{"formula": "orthorhombic Mo3Ag", "sg": "No. 65", "xc": "DFT (LDA)", "V/N [Å^3/atom]": 15.2}
{"formula": "beta-cristobalite silica", "sg": "No. 122", "case": "+3% equibiaxial strain in (100)", "xc": "OFR2", "V/N [Å^3/atom]": 15.5, "experiment": "unstrained SiO2 (P3221): volume = 12.56 Å³/atom (diffraction)"}
{"formula": "tetragonal Al2S2Te", "sg": "No. 109", "xc": "DFT (PBEsol)", "V/N [Å^3/atom]": 24.8}
{"formula": "orthorhombic La2InGa3Al4", "sg": "No. 38", "case": "under uniaxial strain of +0.8% in the [001] direction", "xc": "DFT (r2SCAN)", "V/N [Å^3/atom]": 21.3}
{"formula": "BaZrN2", "sg": "I-42d", "xc": "DFT (PBEsol)", "V/N [Å^3/atom]": 19.0}
{"formula": "trigonal PbInFeF6", "sg": "No. 156", "xc": "LDA+U", "V/N [Å^3/atom]": 13.2}
{"formula": "monoclinic nickel diphosphide", "case": "+3% equibiaxial strain in (010)", "xc": "vdW-DF-cx", "V/N [Å^3/atom]": 15.2, "experiment": "unstrained NiP2 (C2/c): volume = 14.50 Å³/atom (diffraction)"}
{"formula": "rhombohedral BeCd4S4Se", "sg": "No. 160", "xc": "DFT (r2SCAN)", "V/N [Å^3/atom]": 23.8}
{"formula": "hexagonal Fe6SiGe2", "sg": "No. 189", "xc": "hybrid DFT (HSE06)", "remark": "doubtful", "V/N [Å^3/atom]": 13.1}
{"formula": "trigonal CaBi2O6", "sg": "No. 162", "case": "+1% equibiaxial strain in (0001)", "xc": "DFT (r2SCAN)", "V/N [Å^3/atom]": 14.9}
{"formula": "KNa2BiBr6", "sg": "R3", "case": "+0.8% biaxial strain in the (0001) plane", "xc": "DFT (LDA)", "V/N [Å^3/atom]": 31.0}
{"formula": "AuLiCuPSe4", "sg": "I-4", "case": "+1.5% uniaxial strain along [001]", "xc": "hybrid DFT (HSE06)", "V/N [Å^3/atom]": 22.5}
{"formula": "trigonal La2Ir", "sg": "No. 164", "xc": "DFT (PBEsol)", "V/N [Å^3/atom]": 33.3}
{"formula": "monoclinic InGaSb2Se2", "sg": "No. 6", "xc": "rVV10", "V/N [Å^3/atom]": 32.3}
{"formula": "Sr2As", "sg": "I4/mmm", "xc": "N12-SX", "V/N [Å^3/atom]": 32.8}
{"formula": "Mg3MnO4", "sg": "Pm-3m", "xc": "hybrid DFT (HSE06)", "V/N [Å^3/atom]": 9.7}
{"formula": "Ta2CoIr3", "sg": "R-3m", "xc": "hybrid DFT (HSE06)", "remark": "doubtful: the cells may be in different spin or electronic states, so their differences needn't come from the stated change", "V/N [Å^3/atom]": 14.8}
{"formula": "tetragonal PbSnSe2", "sg": "No. 123", "xc": "DFT (r2SCAN)", "V/N [Å^3/atom]": 28.4}
{"formula": "scheelite calcium tungstate", "case": "at 3 GPa", "xc": "PET-OMat-S (machine-learned potential)", "V/N [Å^3/atom]": 13.1, "experiment": "CaWO4 (I41/a) at ambient pressure: volume = 13.03 Å³/atom (diffraction)"}
{"formula": "AlB2-type scandium diboride", "xc": "DFT (r2SCAN)", "V/N [Å^3/atom]": 10.1, "experiment": "volume = 10.08 Å³/atom (diffraction)"}
{"formula": "Ta3TiC2", "sg": "P-3m1", "xc": "DFT (PBEsol)", "V/N [Å^3/atom]": 13.4}
{"formula": "tetragonal AlGa2PSb2", "sg": "No. 119", "xc": "DFT (r2SCAN)", "V/N [Å^3/atom]": 26.0}
{"formula": "hexagonal Mg3ZnO4", "sg": "No. 187", "case": "under uniaxial strain of +2% in the [11-20] direction", "xc": "DFT (r2SCAN)", "V/N [Å^3/atom]": 11.1}
{"formula": "ScTiB4", "sg": "P6/mmm", "case": "2 + 2 superlattice", "xc": "DFT (r2SCAN)", "V/N [Å^3/atom]": 9.2}